Computed values

DFT-r2SCAN predicts that Mo3CrC2N2 (11-20) [P-6m2] (7.1 Å film) (remark: doubtful) has an electron work function of 4.02 eV. DFT-HSE06 predicts that the (11-20) surface of InAlPAs [R3m] (4.1 Å film) has an electron affinity χ of 3.42 eV. SevenNet-0+D3(BJ) (machine-learned potential) predicts that neutral Vac_Si in ordered Sn0.25Ge0.25Si0.5O2 [Cmmm] (24-atom cell, from the pure elements) has an E_form of 14.10 eV. RPBE+D3 predicts that Mg3Zn2HgO6 [C2] (remark: doubtful: it includes the strain energy of another functional's geometry) has a mixing enthalpy with respect to P-4m2 MgZnO2 and P-4m2 MgHgO2 of 3.595 meV per atom. DFT-PBEsol gives neutral Ta_Sc in TaScC2 [P63/mmc] (32-atom cell) an electronic density of states near the Fermi level (within about 0.4 eV) of 0.292 states/eV per atom. RPBE+SOC gives BiSn4Ga2Au4Sb [P-42m] (remark: doubtful: it includes the strain energy of another functional's geometry) a mixing enthalpy with respect to P-4m2 Au2GaSn2Sb and P-4m2 Au2GaSn2Bi of -0.069 meV per atom. CHGNet 0.3.0 (machine-learned potential) predicts that SrZn2As2 [P-3m1] has a volume of 23.3 Å^3/atom. DFT-PBE gives Al4NiPt3 [R3] (remark: doubtful) an electronic density of states near the Fermi level (within about 0.4 eV) of 0.197 states/eV per atom. SevenNet-l3i5 (machine-learned potential) gives the (11-20) surface of GaAlN2 [P3m1] (6.3 Å film) a surface formation energy of 1.90 J/m2. DFT-PBEsol gives the (100) surface of FeCoB2 [Pmn21] (9.0 Å film) an electron work function of 5.15 eV. PBE+D3(BJ) gives ordered In0.5Ga0.5S [R3m] a calculated band-gap energy of 0.94 eV. DFT-PBEsol predicts that Sb_Si in α-quartz silica [P3121] (11.1% Sb) has a total magnetic moment per cell of 1 Bohr magnetons and a largest on-site spin moment of 0.216 Bohr magnetons. MACE-MPA-0 (machine-learned potential) predicts that magnesium oxide (001) [Pm-3n] (3.8 Å film) has a surface formation energy of 2.06 J/m2. Experiment gives MgO (Fm-3m) a surface energy of 1.2 J/m² ((001) face, extrapolated to 0 K). DFT-PBE predicts that Ga_Pb (site 2 of 4) in PbSiC2 [P3m1] (25% Ga) has a cell parameter a of 3.343 Å. DFT-r2SCAN predicts that rutile magnesium fluoride (001) [P42/mnm] (10.7 Å film) has an ionization potential (IP) of 8.27 eV. PBE+D3(BJ) gives selenium disulfide [C2] a volume of 23.7 Å^3/atom. PET-OMat-S (machine-learned potential) predicts that SnCdNa2S4 (001) [I-42m] (9.9 Å film) has a surface formation energy of 0.65 J/m2. DFT-PBE gives the (11-20) surface of Ga2AlAs2Sb [P3m1] (8.3 Å film) a surface formation energy of 0.51 J/m2. DFT-PBE gives a neutral V vacancy in VTaO4 [Cmmm] (24-atom cell) an electronic density of states near the Fermi level (within about 0.4 eV) of 0.258 states/eV per atom, a spin polarization near the Fermi level of 94.94 %, a total magnetic moment per cell of 2.999 Bohr magnetons and a largest on-site spin moment of 1.407 Bohr magnetons. DFT-PBEsol predicts that Hf3As2S3 (10-10) [P-62m] (12.3 Å film) has an electron work function of 4.38 eV. DFT (LDA) gives a (100) film of NbAsP (about 8 Å thick (on the ordered crystal's own axes), with Si for the outermost As) an electronic density of states near the Fermi level (within about 0.2 eV) of 0.455 states/eV per atom. DFT-r2SCAN predicts that the (11-20) surface of MgZn4Te5 [R3m] (8.7 Å film) has an electron affinity χ of 3.13 eV. PBE+D3 gives the (10-11) surface of Al2S3 [R-3c] (5.0 Å film) an electron affinity χ of 4.15 eV. DFT-PBEsol gives MoTiSi2 (010) [P21/m] (6.0 Å film) a surface formation energy of 2.19 J/m2. DFT-HSE06 predicts that the (001) surface of YInN2 [I41/amd] (9.3 Å film) (remark: doubtful: the step to a band edge, which was taken from another method's bands, may not hold here) has a calculated smallest valence-to-conduction band gap at the same k-point of 1.065 eV. TPSS predicts that FeSr2H6 (111) [Fm-3m] (8.6 Å film) (remark: doubtful: it includes the strain energy of another functional's geometry) has a surface formation energy of 0.49 J/m2. rev-vdW-DF2 gives InI [Cmcm] a cell parameter a of 4.789 Å, a lattice constant b of 12.79 Å and a unit cell dimension c of 4.835 Å. Experiment gives it a = 4.763, b = 12.781, c = 4.909 Å (diffraction, on the paper's own axes). DFT-PBE predicts that Al2Ni (001) [Immm] (12.0 Å film) has a surface formation energy of 1.59 J/m2. PET-MAD-S 1.6+D3(BJ) (machine-learned potential) gives cubic magnesium germanide (111) (14.8 Å film) a surface formation energy of 0.87 J/m2. AM05 predicts that ordered In0.25Ga0.5Al0.25As (11-20) [R3m] (10.3 Å film) (remark: doubtful: it includes the strain energy of another functional's geometry) has a surface formation energy of 0.59 J/m2. DFT-PBE gives neutral Vac_Hg in CsCl-type HgMn [Pm-3m] (32-atom cell) an electronic density of states near the Fermi level (within about 0.4 eV) of 0.641 states/eV per atom, a total magnetic moment per cell of 0.001 Bohr magnetons and a largest on-site spin moment of 3.903 Bohr magnetons. PET-OMat-S (machine-learned potential) predicts that Li3InCo2O6 [C2/m] has a compression modulus of 117 GPa.